DFT results

* As2O3 [P21, monoclinic]: HSE calculated direct band gap 4.75 eV; vs lab value: As2O3 (monoclinic, P21/c): band gap = 4.0 eV
* NaAgF4 [I4/mcm, tetragonal]: HSE calculated direct band gap 3.50 eV
* Sr3V2O8 [R-3m]: HSE calculated direct band gap 5.48 eV, calculated electronic band gap E_g with SOC included 5.29 eV; vs lab value: band gap = 3.45 eV (powder, 295 K, UV-visible diffuse reflectance), optical gap = 3.75 eV (powder, diffuse reflectance edge)
* CsYZnTe3 [Cmcm, orthorhombic]: HSE calculated direct band gap 2.18 eV
* Hg2GeTe4 [I-4]: r²SCANh calculated direct band gap 0.92 eV, calculated electronic band gap E_g with SOC included 0.65 eV, ρ 6.99 g/cc, energy relative to the most stable decomposition products -10 meV atom⁻¹; vs lab value: band gap = 0.4 eV (polycrystal, Goldsmid-Sharp estimate from the measured Seebeck maximum)
* NaSrAs [P-62m, hexagonal]: HSE calculated direct band gap 1.57 eV, calculated electronic band gap E_g with SOC included 1.52 eV
* Ba4BiFeO8 [Cmmm]: HSE calculated direct band gap 2.21 eV
* Cu2GeTe3 [Cc, monoclinic]: HSE calculated direct band gap 0.28 eV, calculated electronic band gap E_g with SOC included 0.00 eV
* GaAl(PO4)2 [P3221, trigonal]: HSE calculated direct band gap 7.18 eV
* LBO (LiB3O5) [Pna21, orthorhombic]: HSE calculated direct band gap 8.35 eV; vs lab value: optical gap = 8.0 eV (single crystal, absorption edge at 155 nm)
* chalcopyrite LiInTe2 [I-42d, tetragonal]: HSE calculated direct band gap 2.32 eV, calculated electronic band gap E_g with SOC included 2.02 eV; vs lab value: band gap = 1.5 eV (tetragonal, direct), band gap = 1.46 eV (chalcopyrite)
* spinel CdIn2S4: HSE calculated direct band gap 2.34 eV, calculated electronic band gap E_g with SOC included 2.21 eV; vs lab value: smallest direct gap = 2.62 eV (300 K, absorption), band gap = 2.35 eV (single crystal, room-temperature optical absorption)